{"compound": "MgPtAu", "space_group": "Pnma", "method": "r²SCAN", "net moment [μB per atom]": 0.00}
{"compound": "CrO₃", "space_group": "Ama2", "method": "r²SCAN+U", "volume [Å³ per atom]": 14.7, "measured": "volume 14.71 Å³/atom (diffraction)"}
{"compound": "ThTeClF", "space_group": "P2₁/m", "method": "r²SCAN+D4", "volume [Å³ per atom]": 24.3}
{"compound": "Ca₂₆MgO₂₇", "space_group": "Fm3̄m", "system": "temperature: 300, doping: 20", "method": "r²SCAN", "complexity factor with 10²⁰ holes per cm³ at 300 K": 3.8, "peak power factor with holes at 300 K for 10 fs [μW/(cm K²)]": 20.3, "peak power factor with holes at 300 K for 10 fs along the best axis [μW/(cm K²)]": 20.3, "ratio of the best axis's peak power factor with holes at 300 K to the worst axis's at that doping": 1.0}
{"compound": "α-NaMnO2", "space_group": "C2/m", "system": "neutral O vacancy, O-rich", "method": "r²SCAN+U", "defect formation energy [eV]": 4.37}
{"compound": "Rb2Al2As2O7", "space_group": "R-3m", "method": "r²SCAN", "energy of formation [eV per atom]": -2.30}
{"compound": "LiScZrTe4", "space_group": "P3m1", "method": "r²SCAN+D4", "density [g/cm³]": 5.56, "states at Fermi level [per eV per atom]": 0.27}
{"compound": "Cs₂(HF₂)I", "space_group": "P4/mbm", "method": "HSE06", "calculated least direct gap [eV]": 5.17}